With PBEsol, we obtain for chalcopyrite copper gallium telluride (-0.75% strain applied along the [001] axis) a mean atomic volume of 27 Å^3/atom.
Calculations on yttrium gold nickel germanide (YAuNiGe2) (I-4m2, No. 119) with r²SCAN+rVV10 yield a density of states within about 0.2 eV of the Fermi energy of 0.394 states/eV per atom.
Calculations on Cd2GeSiN4 (I-4, No. 82) with MACE-MPA-0+D3(BJ) (machine-learned potential) yield a G_Hill of 64.15 GPa, a Young's modulus (Voigt–Reuss–Hill average) of 169.7 GPa, an elastic constant C11 of 240.0 GPa, an elastic constant C12 of 137.1 GPa, an elastic constant C13 of 135.6 GPa and an elastic constant C33 of 167.6 GPa.
With r2SCAN, we obtain for La3Au3SbAs2H3 (R3, No. 146) a computed energy gap of 0.6 eV.
With r²SCAN+rVV10, we obtain for HfPt2B2 (I4/mmm) a density of states within about 0.2 eV of the Fermi energy of 0.303 states/eV per atom.
With PET-MAD-S 1.6 (machine-learned potential), we obtain for Ta4AuSiC2 (P-6m2, No. 187) a lowest optical-branch frequency at the BZ center (negative for an imaginary mode) of 59.67 cm^-1.
With DD-RSH-CAM, we obtain for sodium cesium niobium oxide (Na2CsNbO4) (I-42m, No. 121) a computed minimum direct band gap of 7.601 eV.
With PBEsol, we obtain for chalcopyrite lithium gallium selenide (remark: doubtful: two programs disagree under PBEsol) an isotropic average of the lattice thermal conductivity tensor at 300 K of 7.613 W m-1 K-1, a κ_lat ⊥ c at 300 K of 6.640 W m-1 K-1, a lattice contribution to the c-axis thermal conductivity at 300 K of 9.558 W m-1 K-1 and an average lattice thermal conductivity of the isotopically pure crystal at 300 K of 7.847 W m-1 K-1.
With PBEsol, we obtain for PdNi2AgSn2 (Cmmm) (+0.8% biaxial strain in the (100) plane) a density of states within about 0.2 eV of the Fermi energy of 0.509 states/eV per atom, an energy relative to the unstrained structure of 1.057 meV atom⁻¹ and a ⟨σ_∥⟩ (tension positive) of 1.198 GPa.
Calculations on Sr4Br3Cl5 (Pm, No. 6) with r2SCAN yield a mean atomic volume of 32 Å^3/atom.
Calculations on cadmium magnesium telluride (Cd2MgTe3) (Imm2, No. 44) with r2SCAN yield a mean atomic volume of 35 Å^3/atom.
Calculations on BaS2 (I4/mcm) with DD-PBE0 yield a computed energy gap of 2.6 eV. Experiment gives BaS2 (C2/c) a band gap of 2.72 eV (nanostructure, diffuse reflectance).
Calculations on Ge2Si (I-4m2, No. 119) with PBEsol yield a computed minimum direct band gap of 0.421 eV.
Calculations on potassium copper aluminum selenide (KCuAl2Se4) (I-4, No. 82) with PBEsol (remark: without LO-TO splitting) yield a maximum zone-center phonon frequency (no LO-TO splitting) of 364 cm^-1.
With PBEsol, we obtain for intermetallic Ag3Ga (Pm-3m, No. 221) (ε_biax = -1.6% in the (111) plane) (remark: without LO-TO splitting) a maximum zone-center phonon frequency (no LO-TO splitting) of 188 cm^-1.
Calculations on rock salt calcium oxide (Fm-3m, No. 225) (-3% strain applied along the [110] axis) with PET-OMat-S+D3(BJ) (machine-learned potential) yield a lowest optical-branch frequency at the BZ center (negative for an imaginary mode) of 258.0 cm^-1.